Calculated properties

Within DFT-HSE06, a (110) slab of SrWGaO5 [C2/c] (10.3 Å thick film) is found to have a computed band gap of 0.0 eV.
Within PBE0, Ga4AlAsP4 [Imm2] is found to have a computed band gap of 2.8 eV.
Within HISS, a (010) slab of BiSb3Te6 [P21/m] (4.3 Å thick film) is found to have a computed band gap of 1.7 eV. Experimentally, bulk BiSb3Te6 (alloy, R-3m) has a band gap of 0.17 eV (FTIR absorption edge).
Within HISS+SOC, a (100) slab of La2SnSe5 [Pbam] (8.1 Å thick film) is found to have a computed band gap of 1.2 eV. In the lab, bulk La2SnSe5 (phase not stated) shows an optical gap of 1.65 eV.
A (110) slab of Mg5Rh4In [P4/mmm] (8.8 Å thick film) was studied in HISS, where its computed band gap equals 0.0 eV.
Ni2Si [P-62m] was studied in r2SCAN+rVV10, where its computed band gap equals 0.0 eV. In experiments on Ni2Si (Pnma), the band gap is 0 eV (metallic, no gap).
A (10-10) slab of YPo [Fm-3m] (3.8 Å thick film) was studied in DFT-r2SCAN, where its computed band gap equals 0.0 eV.
Within TASK, a (110) slab of NbPt2 [I4/mmm] (7.2 Å thick film) is found to have a computed band gap of 0.0 eV.